| formula | space group | case | method | result | experiment |
|---|---|---|---|---|---|
| Pd2AgZn | Fm-3m | at 4 GPa | DFT-HSE06 | frequency of the lowest Γ-point optical mode (negative values denote imaginary frequencies) 149.6 cm^-1 | - |
| MnTiF6 | Fm-3m | +2% uniaxial strain along [111], other dimensions held | DFT-HSE06 | maximum site-projected spin moment 4.496 Bohr magnetons; strain-induced change in total energy 1.867 meV per atom; applied uniaxial stress (σ > 0 for tension) 1.891 GPa | - |
| In2Al4N3As3 | P3m1 | - | PET-MAD-S 1.6 (machine-learned potential) | isotropic shear modulus μ (Hill approximation) 39.36 GPa; Young's modulus (Voigt–Reuss–Hill average) 103.6 GPa; elastic stiffness constant C11 132.4 GPa; elastic stiffness constant C12 60.29 GPa; elastic stiffness constant C13 68.93 GPa; elastic stiffness constant C33 205.3 GPa | - |
| alpha-GeTe | R3m | +2% uniaxial strain along [11-20] | DFT-r2SCAN | strain-induced change in total energy 2.229 meV per atom; applied uniaxial stress (σ > 0 for tension) 1.346 GPa | - |
| Mg5C | R-3m | - | optPBE-vdW | density of states within about 0.2 eV of the Fermi energy 0.489 states/eV per atom | - |
| Mg2Zn3SeTe4 | R3m | - | DFT-r2SCAN | frequency of the lowest Γ-point optical mode (negative values denote imaginary frequencies) 29.86 cm^-1; isotropic average of the lattice thermal conductivity tensor at room temperature 10.56 W/m-K; basal-plane (⊥ c) lattice thermal conductivity at room temperature 12.24 W/m-K; average lattice thermal conductivity of the isotopically pure crystal at room temperature 11.00 W/m-K | - |
| WRe2S5Te | P3m1 | - | rVV10 | computed E_gap 0.00 eV | - |
| In3GaAl2N6 | P3m1 | - | DFT-PBEsol | bulk elastic modulus 160 GPa | - |
| VAu4 | C2/m | - | HISS | density of states within about 0.4 eV of the Fermi energy 0.233 states/eV per atom; maximum site-projected spin moment 2.649 Bohr magnetons | VAu4 (I4/m): ordered moment 1 μB (for V, pulsed-field magnetization) |
| HfZr2S2Se4 | P3m1 | -0.75% biaxial strain in the (0001) plane | PET-OMAD-S+D3(BJ) (machine-learned potential) | cell volume per atom 21.6 A^3/atom | - |
| Ga2Te3 | I41md | - | DFT-PBEsol | computed E_gap 0.87 eV | Ga2Te3 (sphalerite type, F-43m): band gap 1.1 eV |
| ordered Sr0.5Ca1.5Ga | P4mm | - | OFR2 | formation energy per atom -0.31 eV atom⁻¹ | - |